DFT results

Ba3AlO5 [I4/mcm] / AM05 (remark: doubtful: it includes the strain energy of another functional's geometry) / heat of formation: -2.53 eV/atom
orthorhombic Ti3GeO8 [No. 47] / DFT-PBEsol / maximum phonon frequency at Γ (simulation cell): 806.5 cm-1
tetragonal InPO4 (indium orthophosphate) [No. 141] / DFT-r2SCAN / Debye temperature from elastic wave velocities: 539.2 K
orthorhombic Ca2RhNiZn [No. 44] / PET-OMat-S (machine-learned potential) / GH: 28.58 GPa / Young's modulus (Voigt–Reuss–Hill average): 74.95 GPa / isotropic Poisson ratio (VRH): 0.311 / longitudinal sound speed in the polycrystalline material: 4.517 km/s / vt (polycrystal): 2.365 km/s / Debye temperature from elastic wave velocities: 290.4 K
trigonal Y3N2 [No. 164] / DFT-PBEsol / ρab (phonon-limited, 300 K): 15.98 μΩ-cm / c-axis ρe-ph at 300 K: 105.5 μΩ-cm / electron-phonon coupling constant λ: 0.210 / electron mean free path (EMFP) at 300 K: 10.68 nm
orthorhombic TiV6Ga [No. 38] / DFT-PBEsol / atomic volume: 13.5 Å³ per atom
CaZn4Se4Te [Imm2] / DFT-PBEsol / hole conductivity effective mass (directional harmonic mean): 0.626 m_0
tetragonal manganese mononitride, [110] axis strained uniaxially by -1.5% / PBEsol+DMFT / maximum long-time d-shell magnetic moment in the paramagnetic phase: 3.690 μ_B / max. instantaneous d moment: 3.870 μ_B
triclinic Mo8NbW [No. 2] / DFT-r2SCAN / atomic volume: 15.9 Å³ per atom
monoclinic Cs2BaCd2Se4 [No. 12] / BEEF-vdW / atomic volume: 37.6 Å³ per atom
orthorhombic Al3GaPAsSb2 [No. 38] / DFT-HSE06 / atomic volume: 25.3 Å³ per atom
Fe2CrCSn [P4/mmm] / DFT-PBEsol / density of electronic states g(E) within roughly 0.2 eV on either side of the Fermi level: 0.913 states/eV per atom / spin polarisation in the vicinity of the Fermi level: -10.29 % / GH: 114.5 GPa / Young's modulus (Voigt–Reuss–Hill average): 287.9 GPa / second-order elastic constant C11: 364.1 GPa / second-order elastic constant C12: 71.29 GPa
orthorhombic CrIr5 [No. 65] / DFT-r2SCAN / crystal density: 20.13 g/cm³ / mean nearest-neighbour distance: 2.680 Å / lattice parameter a: 3.815 Å / lattice parameter b: 11.47 Å / lattice constant c: 3.820 Å / Ir-site bond length averaged over the 12 nearest neighbours: 2.703 Å
tetragonal Hf2MoRu [No. 123] / DFT-r2SCAN / heat of formation: -0.41 eV/atom
monoclinic AgMnO2 [No. 13] / GAM / magnetic moment per atom: 0.00 μ_B/atom
Mg2ZnHg3Se3Te3 [Cm] / DFT-r2SCAN / heat of formation: -0.63 eV/atom
trigonal Co2Fe7 [No. 162] / LAK / calculated band gap Eg: 0.00 eV
cubic PdGe (palladium monogermanide) [No. 198], at 10 gigapascals / vdW-DF3-opt2 / atomic volume: 14.9 Å³ per atom; vs experiment: PdGe (Pnma) at ambient pressure: volume = 15.75 Å³/atom (diffraction)
cubic Ni2PbO4 [No. 227] / PBEsol+U / density of electronic states g(E) within roughly 0.4 eV on either side of the Fermi level: 0.194 states/eV per atom / spin polarisation in the vicinity of the Fermi level: 97.35 % / highest spin magnetic moment among all atomic sites: 1.772 μ_B
monoclinic ordered Sr1.75Ca0.25As [No. 12] / SCAN+rVV10 / mixing energy relative to Sr2As and Ca2As in the I4/mmm structure: -8.548 meV per atom
La2NiO2 [I4/mmm] / HSE12 / calculated band gap Eg: 0.00 eV
orthorhombic Ti2CN [No. 58] / HSEsol / atomic volume: 9.5 Å³ per atom
tetragonal BaMg6Al2 [No. 123] / DFT-PBEsol (remark: without LO-TO splitting) / highest optical phonon frequency at Γ: 291 cm-1
tetragonal HfNi2Si2 [No. 139], [001] axis strained uniaxially by -1% / DFT-PBEsol / density of electronic states g(E) within roughly 0.2 eV on either side of the Fermi level: 0.509 states/eV per atom / intraband plasma frequency ωp (isotropic average): 5.438 eV / basal-plane Drude plasma energy ħω_p: 4.794 eV / c-axis Drude plasma frequency: 6.539 eV / orientation-averaged ρλ product: 9.589 10⁻¹⁶ Ω m² / ρλ perpendicular to the c-axis: 11.48 10⁻¹⁶ Ω m²
orthorhombic Cd2Zn3S3Se2 [No. 44] / DFT-PBEsol / hole conductivity effective mass (directional harmonic mean): 0.287 m_0 / GH: 24.31 GPa / Young's modulus (Voigt–Reuss–Hill average): 64.97 GPa / isotropic Poisson ratio (VRH): 0.336 / longitudinal sound speed in the polycrystalline material: 4.450 km/s
trigonal SrSc2TiO6 [No. 164], using the SrSc2HfO6 cell parameters / PBEsol+DMFT / calculated band gap Eg: 2.70 eV
hexagonal TaC (tantalum(IV) carbide) [No. 189] / DFT-PBEsol / atomic volume: 11.9 Å³ per atom; vs experiment: TaC (Fm-3m): volume = 11.04 Å³/atom (diffraction)
trigonal InGaAl4P6 [No. 156], -1% biaxial strain parallel to (0001) / PBEsol+SOC / calculated minimum direct band gap: 1.464 eV
CoPSe [P213] / r2SCAN+rVV10 / atomic volume: 14.4 Å³ per atom
zinc blende magnesium selenide, -0.8% biaxial strain parallel to (001) / PET-OMat-S+D3(BJ) (machine-learned potential) / energy relative to the unstrained structure: 0.414 meV per atom / average in-plane stress (tensile positive): -0.320 GPa
2H-SiC [P63mc], +2.25% shear strain between [11-20] and [1-100] / PBEsol+D3(BJ) / energy relative to the unstrained structure: 3.227 meV per atom / τ: 4.470 GPa
trigonal Cs3F2Br [No. 164], -3% biaxial strain parallel to (10-10) / PBEsol+D3 / energy relative to the unstrained structure: 5.410 meV per atom / average in-plane stress (tensile positive): -0.952 GPa